Calculated properties

AM05 run on hcp Y [P63/mmc] finished: softest optical mode frequency at q = 0 (negative if unstable) = 88.52 cm⁻¹
PBEsol+SOC run on titanium trialuminide [P4/mmm, tetragonal] (remark: doubtful) finished: mean magnitude of the group velocity on the Fermi surface = 3.751 10⁵ m/s
PBEsol run on Föppl-structure lithium peroxide finished: electron effective mass = 0.90 m₀
PBEsol run on lead chloride [Fm3̄m, cubic] finished: incompressibility = 44 GPa [observed: PbCl2 (orthorhombic, Pnma): bulk modulus 28.94 GPa (298 K, adiabatic, Hill average of single-crystal constants, Brillouin scattering elastic constants)]
optB86b-vdW run on face-centered cubic iridium, +3% equibiaxial strain in (001) finished: electronic DOS in a window of about ±0.2 eV centered on the Fermi energy = 1.022 states/eV per atom, mean magnitude of the group velocity on the Fermi surface = 7.227 10⁵ m/s, free-carrier plasma energy averaged over all directions = 10.11 eV, intraband plasma energy for polarisation parallel to the basal plane = 10.23 eV, Drude plasma energy ħω_p along the c axis = 9.866 eV, direction-averaged resistivity scaling figure of merit (ρ_0λ) = 3.791 10⁻¹⁶ Ω m² [observed: Ir (Fm-3m): product of resistivity and mean free path 3.8 10⁻¹⁶ Ω m² (film, 295 K, by Fuchs' model, Fuchs-Sondheimer fit of resistivity against thickness)]
PET-OMAD-S (machine-learned potential) run on InPPt₅ [P4/mmm, tetragonal] (remark: without LO-TO splitting) finished: maximum zone-center phonon frequency (no LO-TO splitting) = 341 cm⁻¹
PBEsol run on C₂Ta₃V [P3m1, trigonal] finished: room-temperature resistivity = 25 micro-ohm cm
PBEsol run on H-phase AlCTi₂ finished: ΔE_f = -0.8 eV atom⁻¹
GLLB-SC run on rock-salt barium sulfide [Fm3̄m, cubic], -1.5% equibiaxial strain in (111) finished: m_h* (harmonic average over directions) = 0.678 m₀
PET-OMat-S (machine-learned potential) run on AgCu₂Sb [P6̄m2, hexagonal] finished: shear modulus (VRH average) = 10.33 GPa, Young's modulus (Voigt–Reuss–Hill average) = 29.79 GPa, C11 = 97.06 GPa, C12 = 94.00 GPa, C13 = 66.87 GPa, C33 = 128.5 GPa
PBE+D3 run on Al₃P₂Sb [I4̄m2, tetragonal], -0.8% equibiaxial strain in (001) (remark: doubtful) finished: m_h* (harmonic average over directions) = 0.363 m₀
PW91 run on rock-salt titanium carbide [Fm3̄m, cubic], uniaxial [111] strain of -1.5%, laterally clamped finished: electronic DOS in a window of about ±0.2 eV centered on the Fermi energy = 0.145 states/eV per atom
LDA run on CuPt [P6₃/mmc, hexagonal] finished: electronic DOS in a window of about ±0.2 eV centered on the Fermi energy = 1.275 states/eV per atom, mean magnitude of the group velocity on the Fermi surface = 2.615 10⁵ m/s
PBE+D3(BJ) run on berndtite (tin disulfide) [P3̄m1, trigonal], under 6 GPa pressure finished: softest optical mode frequency at q = 0 (negative if unstable) = 219.9 cm⁻¹
MACE-MPA-0 (machine-learned potential) run on Mo₃N₄Ta [P6̄m2, hexagonal] finished: softest optical mode frequency at q = 0 (negative if unstable) = 92.95 cm⁻¹
PBEsol run on wurtzite AlN [P63mc], +1% biaxial strain in the (0001) plane finished: volume per atom = 11 Å^3/atom [observed: unstrained AlN (P63mc): volume 10.43 Å³/atom (diffraction)]
LDA run on Ag₃Ti [P4/mmm, tetragonal] (remark: doubtful: it includes the strain energy of another functional's geometry) finished: ΔE_f = 0.0 eV atom⁻¹
PBEsol run on alpha-GeTe [R3m], +0.75% biaxial strain in the (0001) plane finished: computed band gap = 0.4 eV [observed: unstrained GeTe (R3m): optical gap 0.5 eV]
PET-OMat-S (machine-learned potential) run on C₂TaTi [P6̄m2, hexagonal] finished: ΔE_f = -0.6 eV atom⁻¹
PBEsol run on barium [I4/mmm, tetragonal] finished: electronic DOS in a window of about ±0.4 eV centered on the Fermi energy = 1.403 states/eV per atom, free-carrier plasma energy averaged over all directions = 3.028 eV, intraband plasma energy for polarisation parallel to the basal plane = 3.031 eV, Drude plasma energy ħω_p along the c axis = 3.021 eV, direction-averaged resistivity scaling figure of merit (ρ_0λ) = 22.86 10⁻¹⁶ Ω m², product of resistivity and electron mean free path in the ab plane = 22.79 10⁻¹⁶ Ω m²
SevenNet-0 (machine-learned potential) run on wurtzite BP [P63mc] finished: volume per atom = 12 Å^3/atom [observed: BP (F-43m): volume 11.68 Å³/atom (diffraction)]
EAM (force field) run on AgAl [P2/m, monoclinic] (remark: doubtful: it relaxed to a cell whose proportions differ from the given one's by over 8%) finished: volume per atom = 17 Å^3/atom [observed: AgAl (R-3m): volume 17.18 Å³/atom (diffraction)]
PBEsol run on AlB₂N₃ [I4̄m2, tetragonal], -0.5% equibiaxial strain in (100) (remark: doubtful) finished: m_h* (harmonic average over directions) = 0.803 m₀
LDA run on O₄RuSi [I4₁md, tetragonal] finished: ΔE_f = -2.2 eV atom⁻¹